{"formula": "Pt", "sg": "#166", "case": "neutral native Pt interstitial, 27-atom supercell at +2.4% (111) epitaxial strain", "xc": "LDA", "maximum host-atom displacement [Å]": 0.417}
{"formula": "Pt5S3Se7", "sg": "P3m1", "xc": "r2SCAN+rVV10", "remark": "doubtful: it includes the strain energy of another functional's geometry", "ΔHf [eV atom⁻¹]": -0.4}
{"formula": "ordered PdGe0.5Si0.5", "sg": "#26", "xc": "GGA-PBE", "ΔHf [eV atom⁻¹]": -0.5}
{"formula": "LiGaGe-type LiZnSb", "case": "(10-10) surface, 7.7 Å slab", "xc": "PET-MAD-S 1.6+D3(BJ) (machine-learned potential)", "γ_surf [J/m²]": 1.2}
{"formula": "CdHfCl6", "sg": "#146", "case": "free-standing 2D crystal, N = 2 layers", "xc": "MACE-MPA-0+D3(BJ) (machine-learned potential)", "cleavage energy [J/m²]": 0.2}
{"formula": "ordered Ge0.25Si0.75", "sg": "#10", "case": "(001) surface, slab thickness 6.8 Å, H-passivated", "xc": "GGA-PBE", "electron affinity [eV]": 3.6}
{"formula": "ordered MgSn0.5Si0.5N2", "sg": "#5", "case": "Bi on the Sn site, 1-in-4 replacement", "xc": "PBEsol+D3(BJ)", "net spin magnetization integrated over the cell [μ_B]": 0.945, "largest local magnetic moment (spin contribution) [μ_B]": 0.254}
{"formula": "Ti3Nb2N5", "sg": "#12", "case": "S on the N site (site 3 of 3), 1-in-15 replacement", "xc": "GGA-PBEsol", "density of states within about 0.4 eV of the Fermi energy [states/eV per atom]": 0.440}
{"formula": "LiHg3", "sg": "#194", "case": "neutral Li vacancy, 24-atom supercell, Hg-rich conditions", "xc": "PET-OMat-S (machine-learned potential)", "ΔEf [eV]": 0.1}
{"formula": "PdNiZn2", "sg": "#47", "xc": "r²SCAN", "remark": "doubtful: it includes the strain energy of another functional's geometry", "ΔHf [eV atom⁻¹]": -0.4}
{"formula": "Zr2OsCu", "sg": "#123", "case": "(110) surface, 9.2 Å slab", "xc": "GGA-PBE", "γ_surf [J/m²]": 1.6}
{"formula": "Cu2AsBr", "sg": "#156", "xc": "GGA-PBEsol", "density of states within about 0.2 eV of the Fermi energy [states/eV per atom]": 0.323, "average band velocity magnitude at EF [10⁵ m/s]": 5.423}
{"formula": "TiWMo2Al12", "sg": "#2", "xc": "PET-OMat-S (machine-learned potential)", "Hill-averaged shear modulus GH [GPa]": 86.10, "Hill-averaged Young's modulus [GPa]": 212.1, "frequency of the highest optical mode at Γ in the computed cell [cm^-1]": 391.6}
{"formula": "PbBr2", "sg": "#64", "case": "free-standing 2D crystal, 1-layer", "xc": "HSE06@PBE", "electron affinity [eV]": 4.0}
{"formula": "MnBiSbTe4", "sg": "R3m", "xc": "HSE03", "largest local magnetic moment (spin contribution) [μ_B]": 4.427}
{"formula": "LiSbTe2", "sg": "#164", "xc": "LDA", "theoretical largest energy gap near the Fermi level [eV]": 0.519, "theoretical electronic gap between occupied and empty levels [eV]": 0.519}
{"formula": "TlInIBr", "sg": "#99", "xc": "PBE0@PBE", "theoretical bandgap energy [eV]": 2.9}
{"formula": "WMoS2Se2", "sg": "Pm", "xc": "revTPSS", "remark": "doubtful: it includes the strain energy of another functional's geometry", "ΔHf [eV atom⁻¹]": -0.7}
{"formula": "ordered BiIn0.5Ga0.5O3", "sg": "#146", "xc": "GGA-PBE", "hole conductivity effective mass (directional harmonic mean) [mₑ]": 1.347, "frequency of the highest optical mode at Γ in the computed cell [cm^-1]": 536.5, "energy of mixing ΔE_mix (reference states: BiInO3 and BiGaO3, both in space group R32) [meV atom⁻¹]": -2.925, "Hill-averaged shear modulus GH [GPa]": 47.14, "Hill-averaged Young's modulus [GPa]": 126.1}
{"formula": "beta-InSe", "sg": "P63/mmc", "case": "sheet, 1 layer", "xc": "GLLB-SC", "theoretical smallest valence-to-conduction band gap at the same k-point [eV]": 2.921, "measured": "bulk InSe (P63/mmc): band gap 1.34 eV (12 K, photoluminescence)"}
{"formula": "PbCrO4", "sg": "#65", "case": "(010) surface, 10.1 Å slab", "xc": "GGA-PBEsol", "γ_surf [J/m²]": 0.6}
{"formula": "SnHgSeTe", "sg": "#6", "case": "Ga on the Hg site (next to 1 Se and 5 Te), doped at 1 in 8, biaxially strained by -1.6% in the (100) plane (tetragonal {100})", "xc": "LDA", "density of states within about 0.4 eV of the Fermi energy [states/eV per atom]": 0.341}
{"formula": "Ag3Cd3Sn2", "sg": "Pmm2", "xc": "RPBE", "remark": "doubtful: it includes the strain energy of another functional's geometry", "ΔHf [eV atom⁻¹]": 0.1}
{"formula": "C40 CrSi2", "sg": "P6222", "case": "(0001) surface, 6.3 Å film", "xc": "GGA-PBEsol", "γ_surf [J/m²]": 2.2}